crystal; symmetry; case; method; result; measured
RbTlO2; R3m; -; r²SCAN; "lowest zone-center optical phonon frequency (negative if imaginary) 66.53 cm-1; average lattice thermal conductivity at 300 K 4.438 W m-1 K-1; κ_lat ⊥ c at 300 K 5.143 W m-1 K-1; κph ∥ c at 300 K 3.029 W m-1 K-1; isotopically pure lattice thermal conductivity κ_pure at 300 K, averaged over x, y and z 4.455 W m-1 K-1"; -
alpha-MgH2; P42/mnm; at 1.5 GPa; TM; atomic volume 9 Å³ per atom; MgH2 (P42/mnm) at ambient pressure: volume 10.27 Å³/atom (diffraction)
BaAuSnGe2; I4mm; -; HSE; compression modulus 62 GPa; -
monoclinic Sr4CaCdO6 (strontium calcium cadmium oxide); C2/m, no. 12; -; GGA-PBEsol; "G_Hill 52.97 GPa; VRH-averaged elastic modulus E 135.5 GPa; highest Γ-point phonon frequency of the simulation cell 453.9 cm-1; formation energy referenced to the P-3m1 phases of Sr2CdO3 and Sr2CaO3 1.019 meV/atom; Poisson's ratio (Hill) 0.279; longitudinal acoustic velocity (polycrystalline average) 5.688 km/s"; -
tetragonal V3Cu2 intermetallic; I4/mmm, no. 139; under 9 GPa pressure; r²SCAN; volumetric change -4.271 %; -
tetragonal BaNiZnAl2 intermetallic; I4mm, no. 107; -; r²SCAN; atomic volume 21 Å³ per atom; -
monoclinic Sr2CaSnTe3Se; Pm, no. 6; -; HSE; calculated energy band gap 2.3 eV; -
orthorhombic Zr6Ta3IrRh2 intermetallic; Cmmm, no. 65; -; r²SCAN; average nearest-neighbor distance around Ir (CN = 8) 2.847 Å; -
CsCl-type CoSi; Pm-3m; +0.5% uniaxial strain along [001]; LDA; net magnetic moment μ 0.2 μB/atom; -
rhombohedral KRhF6 (potassium rhodium fluoride); R-3, no. 148; -; GGA-PBEsol; "DOS near EF (about ±0.2 eV) 1.004 states/eV per atom; spin polarization near the Fermi level -100 %; highest spin moment of any atom 1.042 μB"; -
monoclinic Rb2NaInI4 (rubidium sodium indium iodide); P2/m, no. 10; (100)-plane biaxial strain: -1.5%; PET-OMAD-S+D3(BJ) (machine-learned potential); "strain energy per atom 0.781 meV/atom; mean in-plane stress (negative in compression) -0.214 GPa"; -
cubic Co4Ti3Fe intermetallic; Im-3m, no. 229; -; GGA-PBEsol; "DOS near EF (about ±0.2 eV) 1.516 states/eV per atom; spin polarization near the Fermi level -40.85 %; G_Hill 20.33 GPa; VRH-averaged elastic modulus E 58.82 GPa; C11 188.0 GPa; C12 182.1 GPa"; -